Compound, Symmetry, System, observed, Method, Result
Ga2AlN3, "I-4m2, tetragonal", -, -, r2SCAN meta-GGA, lattice constant a 3.156 Å; lattice constant c 13.35 Å; density 5.205 g/cm³; mean distance to the nearest neighbour 1.921 Å; shortest distance from N to its first shell of neighbours 1.894 Å; longest distance from N to its first shell of neighbours 1.953 Å
Cu4In3GaO8, "P-3m1, trigonal", -, -, r2SCAN meta-GGA, lattice constant a 3.221 Å; lattice constant c 23.11 Å; density 6.368 g/cm³; mean distance to the nearest neighbour 1.910 Å
SrMgPdGe2, "F222, orthorhombic", -, -, r2SCAN meta-GGA, lattice constant a 6.102 Å; lattice constant b 6.106 Å; lattice constant c 11.17 Å; density 5.805 g/cm³; mean distance to the nearest neighbour 2.723 Å; mean distance from Ge to its 5 nearest neighbours 2.621 Å
Cu2Tl2Se3S, C2, at 4 GPa, -, r2SCAN meta-GGA, lattice constant a 12.80 Å; lattice constant b 5.711 Å; lattice constant c 5.706 Å; density 7.159 g/cm³; mean distance to the nearest neighbour 2.364 Å; mean distance from the Tl site to its 4 nearest neighbours 2.639 Å
Rb2ScAgCl6, "Fm-3m, cubic", -, -, HSE06 hybrid DFT, lattice constant a 10.44 Å; density 3.129 g/cm³; mean distance to the nearest neighbour 2.753 Å
CuInSe2, "P-4m2, tetragonal", -3% (001) biaxial strain, "unstrained CuInSe2 (chalcopyrite, I-42d): density = 5.77 g/cm³", r2SCAN meta-GGA, lattice constant a 4.002 Å; lattice constant c 6.000 Å; density 5.810 g/cm³; mean distance to the nearest neighbour 2.455 Å; shortest distance from Se to its first shell of neighbours 2.406 Å; longest distance from Se to its first shell of neighbours 2.602 Å
Ga2SeTe2, "Imm2, orthorhombic", -, -, r2SCAN meta-GGA, lattice constant a 4.149 Å; lattice constant b 12.22 Å; lattice constant c 5.970 Å; density 5.198 g/cm³; mean distance to the nearest neighbour 2.473 Å; shortest distance from Te to its first shell of neighbours 2.649 Å
Mg5SSe4, Immm, +1.2% uniaxial strain along [010], -, r2SCAN meta-GGA, lattice constant a 3.813 Å; lattice constant b 5.479 Å; lattice constant c 19.09 Å; density 3.910 g/cm³; mean distance to the nearest neighbour 2.675 Å; shortest distance from Se to its first shell of neighbours 2.686 Å
Ga2Al2AsSb3, "P3m1, trigonal", -, -, r2SCAN meta-GGA, lattice constant a 4.261 Å; lattice constant c 14.07 Å; density 4.754 g/cm³; mean distance to the nearest neighbour 2.587 Å; shortest distance from Al to its first shell of neighbours 2.635 Å; longest distance from Al to its first shell of neighbours 2.676 Å
SiSTe, "R-3m, rhombohedral", +1.5% (0001) biaxial strain, -, r²SCAN+D3(BJ), lattice constant a 3.566 Å; lattice constant c 37.69 Å; density 4.507 g/cm³; mean distance to the nearest neighbour 2.491 Å; shortest distance from Si to its first shell of neighbours 2.404 Å; longest distance from Si to its first shell of neighbours 2.404 Å
Ag2SnSe2Te, "Cmc21, orthorhombic", -, -, r2SCAN meta-GGA, lattice constant a 12.89 Å; lattice constant b 7.614 Å; lattice constant c 7.280 Å; density 5.764 g/cm³; mean distance to the nearest neighbour 2.613 Å; mean distance from Se to its 4 nearest neighbours 2.620 Å
sanmartinite (ZnWO4), -, -, "a = 4.699, b = 5.729, c = 4.937 Å (single crystal, 293 K, single-crystal X-ray diffraction, on the paper's own axes), density = 7.8 g/cm³ (experimental density)", r2SCAN meta-GGA, lattice constant a 4.674 Å; lattice constant b 5.725 Å; lattice constant c 4.913 Å; density 7.913 g/cm³; mean distance to the nearest neighbour 1.868 Å; β of the conventional cell 90.58 °
Bi2Te3-type In2Te3, -, -, "a = 4.27, c = 29.65 Å (tetradymite type, high-pressure phase); In2Te3 (F-43m): density = 5.8 g/cm³", r²SCAN+D3(BJ), lattice constant a 4.266 Å; lattice constant c 29.41 Å; density 6.582 g/cm³; mean distance to the nearest neighbour 2.930 Å; shortest distance from In to its first shell of neighbours 2.877 Å; longest distance from In to its first shell of neighbours 3.145 Å
Pd9AlIn2, "Immm, orthorhombic", +1.6% (001) biaxial strain, -, r2SCAN meta-GGA, lattice constant a 4.197 Å; lattice constant b 7.414 Å; lattice constant c 12.09 Å; density 10.72 g/cm³; mean distance to the nearest neighbour 2.687 Å; shortest distance from In to its first shell of neighbours 2.774 Å
PdGe, "P213, cubic", P = 5 GPa, -, r2SCAN meta-GGA, lattice constant a 4.951 Å; density 9.800 g/cm³; mean distance to the nearest neighbour 2.621 Å; shortest distance from Pd to its first shell of neighbours 2.621 Å; longest distance from Pd to its first shell of neighbours 3.062 Å; change in volume -3.428 %
Ti3GaN, "Pm-3m, cubic", -, -, r2SCAN meta-GGA, lattice constant a 4.092 Å; density 5.509 g/cm³; mean distance to the nearest neighbour 2.216 Å; mean distance from Ga to its 12 nearest neighbours 2.894 Å
Pd2CuSn4, "R-3m, rhombohedral", P = 2 GPa, -, r2SCAN meta-GGA, lattice constant a 4.272 Å; lattice constant c 27.06 Å; density 8.751 g/cm³; mean distance to the nearest neighbour 2.655 Å; shortest distance from Sn to its first shell of neighbours 2.671 Å; longest distance from Sn to its first shell of neighbours 3.422 Å
BrF5, "Cmc21, orthorhombic", -, density = 3.09 g/cm³ (212 K), r²SCAN+D3(BJ), lattice constant a 6.359 Å; lattice constant b 7.143 Å; lattice constant c 7.831 Å; density 3.266 g/cm³
BN, "F-43m, cubic", uniaxially strained by +2.4% along [111], "unstrained BN (cubic, F-43m): density = 3.48 g/cm³ (theoretical full density); unstrained BN (zincblende, F-43m): a = 3.615 Å (298 K)", r2SCAN meta-GGA, lattice constant a 3.639 Å; density 3.424 g/cm³; mean distance to the nearest neighbour 1.566 Å; shortest distance from N to its first shell of neighbours 1.566 Å; longest distance from N to its first shell of neighbours 1.604 Å; mean transverse strain -0.164 %
AlCl3, "R-3, rhombohedral", P = 3 GPa, "AlCl3 (D015, C2/m) at ambient pressure: density = 2.44 g/cm³", HSE06+D3, lattice constant a 5.813 Å; lattice constant c 16.65 Å; density 2.727 g/cm³; mean distance to the nearest neighbour 2.295 Å; shortest distance from Cl to its first shell of neighbours 2.295 Å; longest distance from Cl to its first shell of neighbours 2.297 Å
Si4GeSn3, "P2, monoclinic", uniaxially strained by -1.2% along [001], -, r2SCAN meta-GGA, lattice constant a 5.888 Å; lattice constant b 5.942 Å; lattice constant c 5.808 Å; density 4.422 g/cm³; mean distance to the nearest neighbour 2.484 Å; shortest distance from Sn to its first shell of neighbours 2.575 Å
Hf2Zr3MoN6, "P-62m, hexagonal", -, -, r2SCAN meta-GGA, lattice constant a 5.381 Å; lattice constant c 5.519 Å; density 9.726 g/cm³; mean distance to the nearest neighbour 2.250 Å
rock-salt CaO, -, -, "a = 4.799 Å (lime, cubic), density = 3.3 g/cm³ (298 K)", r2SCAN meta-GGA, lattice constant a 4.809 Å; density 3.348 g/cm³; mean distance to the nearest neighbour 2.405 Å; mean distance from Ca to its 6 nearest neighbours 2.405 Å
Hf2WPd, "P4/mmm, tetragonal", -, -, r2SCAN meta-GGA, lattice constant a 3.316 Å; lattice constant c 6.600 Å; density 14.81 g/cm³; mean distance to the nearest neighbour 2.853 Å; shortest distance from Hf to its first shell of neighbours 2.838 Å; longest distance from Hf to its first shell of neighbours 3.402 Å